Bi2In2Ga3SnO11 (P3m1); r2SCAN, from the optical spectrum; plasma frequency of the conduction electrons 3.51 eV
Na-Pd-Sn compound NaPd₄Sn₄ (I4/m), (001) slab; r2SCAN; surface energy σ 0.56 J/m2
barium niobium oxide (Ba₃Nb₂O₇) (I4/mmm); r2SCAN; atomic volume 15.1 Å³ per atom
zinc aluminum tin nitride (ZnAl₂SnN₄) (P4̄2m), (111) slab; r2SCAN (remark: may be polar); surface energy σ 2.33 J/m2
VSn₃Cu₃Pb₃Sr₃S₁₆ (R3c), temperature: 300; Boltzmann equation in PET-MAD, on a structure that the potential relaxed and DFT didn't; wave-like tunneling fraction of κL at room temperature from the Boltzmann transport equation with a machine learning potential 47.56 %; four-phonon scattering rate normalized to the total rate for heat-carrying phonons at room temperature (BTE with MLP force constants) 12.2 %; cutoff MFP giving half of the total lattice thermal conductivity at room temperature by the BTE with a machine-learned force field 32.6 nm; κph(300 K) along a from Boltzmann transport with a machine-learned force field 0.46 W/m-K; phononic thermal conductivity κph parallel to the crystallographic b axis at room temperature from the BTE with a machine learning potential (MLP) 0.46 W/m-K; MLIP-based BTE lattice thermal conductivity along c at room temperature 0.55 W/m-K
SiO₂ (I4̄2d), element: O; r2SCAN, harmonic; r2SCAN frequency of the lowest optical mode at Γ (negative values denote imaginary frequencies) 142 cm⁻¹; highest q = 0 phonon frequency from the analytic part of the r2SCAN dynamical matrix 1130 cm⁻¹; lowest cell-doubling phonon frequency (r2SCAN, negative if imaginary) 37 cm⁻¹; r2SCAN imaginary soft-mode frequency (most negative value, 0 if none) 0 cm⁻¹; maximum phonon frequency (r2SCAN) 1236 cm⁻¹; average phonon frequency (r2SCAN) 568 cm⁻¹ [observed: SiO2 (rutile (stishovite), P42/mnm): highest zone-centre phonon = 967 cm⁻¹ (Raman scattering)]
Sn₂In₆Cd₂AsP₉ (P2), temperature: 300; r2SCAN+rVV10; c-axis lattice thermal conductivity at room temperature from the Boltzmann transport equation with r2SCAN 22.17 W/m-K
KIrTe2 (R-3m), carriers: electrons; a model fitted to full electron-phonon transport (PBEsol, on bands fitted to HSE06's, with spin-orbit coupling); n-type PF_max (averaged over directions, model fitted to full electron-phonon matrix elements) 49 μW/(cm K²)
gadolinium gallium oxide (Gd₃Ga₅O₁₂) (Ia3̄d); r2SCAN; atomic volume 11.8 Å³ per atom [observed: volume = 11.87 Å³/atom (diffraction)]
Ca₃BC₁₇ (Amm2), spin-orbit: if heavy; anisotropic Eliashberg theory in r2SCAN; anisotropic Eliashberg Tc (r2SCAN, with any spin-orbit correction) 14.4 K
cesium gallium phosphide (CsGaP₂) (P2₁2₁2₁); r2SCAN; mass per unit volume 3.94 g/cc; E_compound − E_competing phases 14 meV/atom; cohesive energy per atom 3.14 eV per atom
cesium bismuth uranium oxide (CsBiUO₆) (Imma); HSE06; ΔHf -2.10 eV per atom
thallium copper tantalum telluride (TlCu₂TaTe₄) (C2), temperature: 300; Boltzmann equation in PET-MAD, on a structure that the potential relaxed and DFT didn't; mean lattice thermal conductivity κL at room temperature (BTE, machine learning potential) 0.20 W/m-K; lattice thermal conductivity along the most conductive direction at room temperature from the Boltzmann transport equation with a machine-learned potential 0.31 W/m-K; smallest eigenvalue of κ_lat (ML potential, phonon BTE, T = 300 K) 0.11 W/m-K; κL anisotropy (max/min) at room temperature from the phonon BTE with an ML potential 2.80; Tr(κL)/3 of the isotope-pure crystal at room temperature from the phonon Boltzmann equation with an ML interatomic potential 0.20 W/m-K; average fractional linewidth Γ/ω at room temperature from the phonon BTE with an ML potential 7.39 %
Cu-In compound Cu₃In₇ (Im3̄m); r2SCAN; ΔHf -0.01 eV per atom
K3TeSeSCl (Pm), (111) surface; r2SCAN+rVV10 (remark: may be polar); surface energy σ 0.32 J/m2
Mn-Fe-Ni compound Mn₂Fe₃Ni₃ (P4̄m2); r2SCAN; atomic volume 12.0 Å³ per atom
Ta₂PaB₃O₁₂ (210) surface (P1̄); r2SCAN; surface energy σ 0.70 J/m2
nickel zinc nitride (Ni₃ZnN) (Cmcm); r2SCAN; mass per unit volume 8.31 g/cc; E_compound − E_competing phases 93 meV/atom; cohesive energy per atom 4.12 eV per atom; density of states at the Fermi level 0.34 per eV per atom
copper niobium oxide (Cu₂Nb₄O₁₁) (Cc); r2SCAN+U; calculated smallest direct band-gap energy Eg,dir 1.87 eV
GaTi3N2 (P63/mmc), (10-12) surface; r2SCAN; surface energy σ 1.97 J/m2
Na2BeSe2 (Ibam); r2SCAN+rVV10; ΔHf -1.15 eV per atom
MgNi4P3 (P4/mmm); r2SCAN; incompressibility 164 GPa
Be₃SeS₂ (Cc); HSE06; magnetic moment per atom 0.00 μB per atom
tetragonal ADA (NH₆AsO₄); HSE06; calculated band-gap energy 6.33 eV
barium magnesium tungsten nitride (BaMg₂WN₄) (I4̄2m); HSE06; calculated smallest direct band-gap energy Eg,dir 3.76 eV
CoPbSiO₄ (P2₁); Boltzmann equation in r2SCAN+U; proportion of κ_lat carried by intermode tunnelling at room temperature calculated with r2SCAN+U 31 %; mean relative phonon linewidth at room temperature (r2SCAN+U) 3.8 %
magnesium boride (MgB₄) (P6/mmm); r2SCAN+rVV10; atomic volume 8.5 Å³ per atom [observed: MgB4 (Pnma): volume = 9.04 Å³/atom (diffraction)]
KBaPrTeS2 (Cmcm); r2SCAN+rVV10; atomic volume 32.0 Å³ per atom
lanthanum oxide (LaO₂) (I4/mmm); r2SCAN; magnetic moment per atom 0.33 μB per atom
magnesium cadmium arsenide (MgCd₂As₂) (Ibca); r2SCAN; atomic volume 25.1 Å³ per atom
lutetium copper telluride (LuCuTe₂) (P3m1), temperature: 900, bands: hse06, carriers: electrons, doping: 19; phonons at Γ and the response to a field (r2SCAN); relative permittivity εr (static, AMSET input) 17.0; effective polar-optical-phonon (POP) energy 17 meV
sodium barium oxide (NaBa₃O₂) (Pmmn); r2SCAN; atomic volume 41.1 Å³ per atom